* BiSb<sub>3</sub>Se<sub>4</sub>Te<sub>2</sub>, two-dimensional (2D) nanosheet: DFT (r2SCAN) ionization energy 5.82 eV
* CsRbI2, (11-20) film, about 11 Å thick ({110} on the underlying cubic axes), with K for the outermost Rb: DFT-PBE ionization energy 5.28 eV
* Na<sub>2</sub>Te (space group Fm-3m), (110) face, film thickness 7.8 Å: DFT (LDA) ionization energy 4.76 eV
* In<sub>5</sub>P<sub>2</sub>Sb<sub>3</sub> (space group Imm2), (100) face, film thickness 6.6 Å: DFT-PBEsol ionization energy 4.84 eV
* InScYN<sub>3</sub> (space group Imm2), (010) face, film thickness 4.7 Å: DFT-PBE ionization energy 3.83 eV
* KNO<sub>3</sub> phase IV (space group Pnma), (010) face, film thickness 10.6 Å: hybrid DFT (HSE06) ionization energy 7.55 eV
* ZnHgS<sub>2</sub> (space group P3m1), (11-20) face, film thickness 7.9 Å: DFT-PBEsol ionization energy 5.94 eV
* ScGe2SbS5 (space group P3m1), sheet, 1 layer: hybrid DFT (HSE06) (remark: doubtful) ionization energy 6.57 eV
* Zn<sub>2</sub>CaAs<sub>2</sub> (space group P-3m1), (10-11) face, film thickness 9.7 Å: r2SCAN+rVV10 ionization energy 4.94 eV
* TiSiC<sub>2</sub> (space group P6<sub>3</sub>mc), (11-20) face, film thickness 4.8 Å: DFT-PBE ionization energy 4.46 eV
* MoSeTe (space group R3m), two-dimensional (2D) nanosheet, 2L: HSE06@PBE (remark: doubtful) ionization energy 4.27 eV
* GeSb<sub>2</sub>Te<sub>4</sub> (space group R3m), two-dimensional (2D) nanosheet, number of layers: 1: r2SCAN+rVV10 (remark: doubtful) ionization energy 4.70 eV
* In<sub>5</sub>P<sub>4</sub>As (space group R3m), (11-20) face, film thickness 6.4 Å: DFT (r2SCAN) ionization energy 5.36 eV
* wurtzite ZnSe, (10-10) face, film thickness 10.4 Å: DFT-PBE ionization energy 5.65 eV; vs experiment: ZnSe (F-43m): ionisation energy 6.82 eV (vacuum-cleaved surface)
* Bi<sub>2</sub>Te<sub>2</sub>S, neutral tellurium vacancy in a sheet, cell size N<sub>atoms</sub> = 35: HSEsol ionization energy 5.60 eV
* MoSTe, two-dimensional (2D) nanosheet: DFT-PBE (remark: doubtful) ionization energy 5.88 eV
* perovskite TiCaO<sub>3</sub> (space group Pnma), (001) face, film thickness 10.7 Å: DFT-PBE ionization energy 6.13 eV
* SnGeO<sub>4</sub> (space group P2<sub>1</sub>2<sub>1</sub>2), (010) face, film thickness 10.2 Å: PBE+D3(BJ) ionization energy 7.25 eV
* Ag2CO3 (space group P21/m), (001) surface, 9.8 Å film: DFT (LDA) ionization energy 6.36 eV
* In<sub>4</sub>Se<sub>3</sub>S (space group Pm), two-dimensional (2D) nanosheet, number of layers: 1: r2SCAN+rVV10 (remark: doubtful) ionization energy 6.31 eV
* Al<sub>6</sub>As<sub>4</sub>SbP (space group Cm), (010) face, film thickness 6.1 Å: DFT (LDA) ionization energy 5.22 eV
* PbF4 (space group I4/mmm), sheet, 3 layers: DFT (LDA) ionization energy 10.89 eV
* MoWS<sub>3</sub>Se, two-dimensional (2D) nanosheet: DFT-PBEsol (remark: doubtful) ionization energy 5.86 eV
* AlSb (space group F-43m), (110) surface, 6.5 Å film: vdW-DF-C09 ionization energy 4.87 eV; vs experiment: ionisation energy 5.22 eV (single crystal, (110) face, 2e+17 carriers per cm³, 300 K, p-type, photoemission threshold)
* 3R-MoS<sub>2</sub> (space group R3m), two-dimensional (2D) nanosheet, 4L: PBE+D3(BJ) (remark: doubtful) ionization energy 5.30 eV; vs experiment: MoS2 (2H monolayer, P63/mmc): ionisation energy 6.02 eV (monolayer, UPS)
* monoclinic GaAlO3 (space group C2/m), (100) surface, 11.5 Å film: RPBE ionization energy 6.61 eV
* AlIn<sub>2</sub>ScN<sub>4</sub> (space group Cm), (010) face, film thickness 3.4 Å: DFT-PBEsol ionization energy 4.80 eV
* hexagonal BiNa<sub>3</sub> (space group P6<sub>3</sub>/mmc), (10-10) face, film thickness 4.7 Å: DFT-PBEsol ionization energy 2.76 eV
* beta-Ga2O3 (space group C2/m), (100) surface, 17.9 Å film: revPBE ionization energy 6.86 eV
* MgSiO<sub>3</sub>, (001)-oriented film, ca. 7 Å thick: WC ionization energy 6.69 eV
* Ga<sub>3</sub>AsSb<sub>2</sub> (space group P3m1), (11-20) face, film thickness 8.6 Å: DFT-PBE ionization energy 4.68 eV
* In3PAsSb (space group Imm2), (010) surface, 8.7 Å film: HSE03 ionization energy 4.96 eV